Calculated properties

CoRu2Al3 [P-3m1] by AM05 → volume 12.6 Å³/atom
litharge (PbO) by DFT (LDA) → volume 18.8 Å³/atom; vs measured: volume 19.67 Å³/atom (182 K, diffraction)
Al2NP [P3m1] by DFT (LDA) → volume 14.6 Å³/atom
TiNbSi4 [Amm2] by DFT (PBEsol) → volume 14.3 Å³/atom